Calculated properties

We ran DFT-PBEsol on rhombohedral MgCd$_3$S$_2$Se$_2$ in R$\bar{3}$m and found that its formation energy is -0.7 eV/atom. When cubic strontium metasilicate (SrSiO$_3$) in Pm$\bar{3}$m is calculated with DFT (LDA), the electron effective mass is 0.33 m_e. We ran r²SCAN+D3(BJ) on triclinic C$_8$H$_8$N$_{18}$O$_8$ in P$\bar{1}$ (+1% biaxial strain in the (001) plane) and found that its volume is 10 Å³/atom. When unstrained C8H8N18O8 (P-1) is measured, the volume is 10.31 Å³/atom (85 K, diffraction). We ran optB88-vdW on monoclinic TaPtS$_4$ (tantalum platinum sulfide) in P2/m (at 0.5 GPa) and found that its density of states within about 0.2 eV of the Fermi level is 0.560 states/eV per atom. We ran DFT-PBEsol on cubic Ti$_4$Rh$_4$Sb$_3$As in P$\bar{4}$3m and found that its median energy of the optical transitions is 2.837 eV. We ran r²SCAN+D3(BJ) on Sn3Pt2Se10 in P-3m1 and found that its formation energy is -0.4 eV/atom. When triclinic V$_2$MoSe$_6$ (vanadium molybdenum selenide) in P1 (P1 order) is calculated with r²SCAN+D3(BJ), the volume is 20 Å³/atom. When trigonal CdZn$_2$Te$_3$ (cadmium zinc telluride) in P3m1 is calculated with DFT-PBEsol, the bulk modulus is 46 GPa.